[HSE06@PBE] ordered Ge0.5Si0.5O2 in Pc: calculated widest gap near the Fermi level = 6.451 eV, calculated gap between filled and empty levels = 6.451 eV
[PBEsol] beta-Ga2O3 in C2/m, Ge substituting for Ga (4-fold site), 25% Ge: calculated widest gap near the Fermi level = 0.846 eV, calculated gap between filled and empty levels = 0.000 eV [experiment: undoped Ga2O3 (β, C2/m): band gap = 4.6 eV]
[HSEsol] TaNbO5 in Pmc21, Hf substituting for Ta, 1 in 4: calculated widest gap near the Fermi level = 3.422 eV, calculated gap between filled and empty levels = 0.000 eV, net spin moment of the cell = 0.997 μB, largest spin moment on one atom = 0.137 μB
[rSCAN] Mg4CdZnAs4 in P1: calculated widest gap near the Fermi level = 0.994 eV, calculated gap between filled and empty levels = 0.994 eV
[HSE06@PBE] ordered Mo0.5W0.5O3 in P4mm: calculated widest gap near the Fermi level = 1.775 eV, calculated gap between filled and empty levels = 1.775 eV
[r²SCAN] SnGe4STe4 in Cm, neutral Ge vacancy (next to 3 Te), 30-atom cell: calculated widest gap near the Fermi level = 0.699 eV, calculated gap between filled and empty levels = 0.000 eV
[r²SCAN] chalcopyrite MgSiAs2 in I-42d, neutral H interstitial, 32-atom cell: calculated widest gap near the Fermi level = 1.508 eV, calculated gap between filled and empty levels = 0.000 eV [experiment: undoped MgSiAs2 (I-42d): band gap = 1.83 eV]
[HSE06@PBE] Li2 Mg1 O8 P2 Pb1 in P-3, substitutional nitrogen impurity at the oxygen site (NO) (2-fold site), 4.17% N-doped: calculated widest gap near the Fermi level = 2.843 eV, calculated gap between filled and empty levels = 2.212 eV, net spin moment of the cell = 1 μB, largest spin moment on one atom = 0.273 μB
[HSE06] YScAlN3 in P3m1, neutral Al-on-Y antisite, 24-atom cell: calculated widest gap near the Fermi level = 1.700 eV, calculated gap between filled and empty levels = 1.700 eV
[PBE0] Mo1 S3 Se1 W1 in P3m1, neutral antisite tungsten on the sulfur sublattice (WS) (site 2 of 3), 24 atoms per supercell: calculated widest gap near the Fermi level = 0.799 eV, calculated gap between filled and empty levels = 0.000 eV
[rSCAN] ordered Si0.5Ge0.5 in Pmma: calculated widest gap near the Fermi level = 0.601 eV, calculated gap between filled and empty levels = 0.601 eV [experiment: Si0.5Ge0.5 (alloy, amorphous): optical gap = 1.43 eV (film, hydrogenated a-Si,Ge:H, about 50 at.% Ge, magnetron sputtered, Tauc plot)]
[LDA] Mg1 N4 Si2 Zn1 in Pc, neutral missing silicon atom (VSi) (site 1 of 2), 32 atoms per supercell (remark: doubtful: the moment doesn't fit the electron count, so bands are partly filled on this k-mesh): calculated widest gap near the Fermi level = 3.098 eV, calculated gap between filled and empty levels = 0.000 eV